DFT results

[HSEsol] intermetallic Nb3V2Cr (Cmmm, no. 65), +3.6% biaxial strain in the (001) plane: lowest optical phonon at the zone centre (negative if imaginary) = 108.7 cm⁻¹
[PBEsol] lanthanum niobium selenide LaNbSe4 (P2/c, no. 13) (remark: without LO-TO splitting): highest zone-center phonon = 276 cm⁻¹
[PET-OMat-S (machine-learned potential)] ordered Cs0.25K0.25Rb0.5MgP (I4mm, no. 107): lowest optical phonon at the zone centre (negative if imaginary) = 61.83 cm⁻¹
[HSE06] intermetallic Pd3Cu5 (Cmmm, no. 65), +1.6% uniaxial strain along [001] (remark: doubtful: it relaxed to a cell whose proportions differ from the given one's by over 8%): volume = 13.2 Å³ per atom
[r2SCAN] intermetallic CoCu5 (P4/mmm, no. 123): calculated band gap = 0.00 eV
[r2SCAN] ilmenite CdSnO3 (R-3, no. 148): volume = 13.0 Å³ per atom
[r²SCAN+rVV10] Na2LaO6I (R-3), -2% biaxial strain in the (11-20) plane: volume = 13.3 Å³ per atom
[HSE06] Mn2CoGe (F-43m) (remark: without LO-TO splitting): highest zone-center phonon = 268 cm⁻¹
[HSE06] vanadium niobium nitride V2Nb3N5 (P-6m2, no. 187): calculated band gap = 0.00 eV
[PBEsol] intermetallic Ti3Mo3AgAl (R3, no. 146) (remark: without LO-TO splitting): highest zone-center phonon = 326 cm⁻¹
[PBEsol] ZnTl2SnAs4 (I-42m): calculated band gap = 0.00 eV
[HISS] strontium cadmium fluoride SrCdF4 (I41/a, no. 88): lowest optical phonon at the zone centre (negative if imaginary) = 62.61 cm⁻¹
[LDA] gamma-GaSe (R3m), +1.6% uniaxial strain along [11-20]: volume = 23.6 Å³ per atom; vs observed: unstrained GaSe (P63/mmc): volume = 24.13 Å³/atom (diffraction)
[PET-MAD-S 1.6 (machine-learned potential)] intermetallic InCu4Sn (F-43m, no. 216): volume = 15.0 Å³ per atom
[HISS] Zr3Te (Pm-3m), on the lattice of Ti3Te: calculated band gap = 0.00 eV
[r2SCAN] intermetallic Nb3W2Mo (P2/m, no. 10), +2.25% uniaxial strain along [001] (remark: without LO-TO splitting): highest zone-center phonon = 241 cm⁻¹